First-principles data

rVV10 predicts that hexagonal Sc2HfZn6 (P6/mmm) has a density of states within about 0.2 eV of the Fermi level of 0.752 states/eV per atom. DFT-r2SCAN gives TaNi3 (Pm-3m) a density of states within about 0.2 eV of the Fermi level of 1.870 states/eV per atom and a mean Fermi velocity of 1.406 10⁵ m/s. DFT-r2SCAN gives Ag2SiSn (P4/mmm) a volume of 19.1 Å³/atom. DFT-HSE06 predicts that orthorhombic SrLuAgSe3 (Cmcm) has a mean electron mass of 0.56 m_e. GFN1-xTB (tight binding) predicts that trigonal In6N5As (P31m) (remark: without LO-TO splitting) has a top optical phonon of 432 cm-1. PBEsol+DMFT gives monoclinic Rh2Co3Ni (C2/m) (+1% axial strain in the [001] direction) a computed band gap of 0.00 eV. v2-sregTM gives Ti2MoCu (Fm-3m) a density of states within about 0.2 eV of the Fermi level of 0.794 states/eV per atom and a mean Fermi velocity of 3.615 10⁵ m/s. DFT (LDA) predicts that fluorite-type iron disilicide (+3.6% equibiaxial strain in (001)) has a volume of 12.9 Å³/atom. Experimentally, unstrained FeSi2 (P4/mmm) has a volume of 12.47 Å³/atom (diffraction). DFT-PBEsol gives LaNiO3 (Imma) an energy of formation of -2.25 eV/atom. DFT-r2SCAN predicts that orthorhombic WAlO4 (Cmmm) (-1.5% axial strain in the [001] direction) has a longest distance from O to its first shell of neighbours of 2.000 Å and a mean transverse strain of 0.402 %. GW (G₀W₀@r2SCAN) predicts that orthorhombic CsPH2 (Imm2) has a computed smallest direct gap of 4.135 eV. DFT-r2SCAN predicts that tetragonal TiSi3C4 (P-4m2) has a hole mass (harmonic mean over directions) of 0.639 m_e.